DFT results

Compound	Symmetry	Method	Result	lab value
CoNi7	Fm-3m	DFT (r2SCAN)	ΔH_f 0.00 eV/atom	-
monoclinic Na2FeOsO6	P21/c	the RPA on the volume (on r²SCAN's orbitals)	RPA equilibrium volume 10.98 Å^3/atom	-
CuAgBi	P1	r²SCAN+rVV10	ΔH_f 0.04 eV/atom	-
hexagonal Hf2TeSe	P-6m2	DFT (r2SCAN)	mean atomic volume 21.3 Å^3/atom	-
monoclinic SrNiHf2O6	P21	r²SCAN+U	density 8.32 g/cm3; decomposition energy ΔE_d (compound minus competing phases) 145 meV per atom	-
hexagonal MgO	P63/mmc	r²SCAN+rVV10	mean atomic volume 9.3 Å^3/atom	MgO (Fm-3m): volume 9.35 Å³/atom (300 K, diffraction)
orthorhombic Co3C2	Immm	DFT (r2SCAN)	density 6.91 g/cm3; decomposition energy ΔE_d (compound minus competing phases) 421 meV per atom; E_coh 5.46 eV/atom; density of states at the Fermi level 0.29 per eV per atom	-
trigonal ScCr2As2	P-3m1	r²SCAN+rVV10	density 5.39 g/cm3; decomposition energy ΔE_d (compound minus competing phases) 135 meV per atom; E_coh 4.24 eV/atom; density of states at the Fermi level 0.55 per eV per atom	-
orthorhombic SrZr3CS5	Cmcm	DFT (r2SCAN)	mean atomic volume 25.6 Å^3/atom	-
tetragonal TaMo4C	P4/mmm	DFT (r2SCAN)	density 11.03 g/cm3; decomposition energy ΔE_d (compound minus competing phases) 104 meV per atom; E_coh 6.48 eV/atom; density of states at the Fermi level 0.73 per eV per atom	-
Cu2Mg3O5	C2/m	r²SCAN+U	modulus of elasticity in shear 94 GPa; elastic modulus 232 GPa	-
monoclinic Na5LiB6O12	C2	DFT (r2SCAN)	modulus of elasticity in shear 96 GPa; elastic modulus 240 GPa	-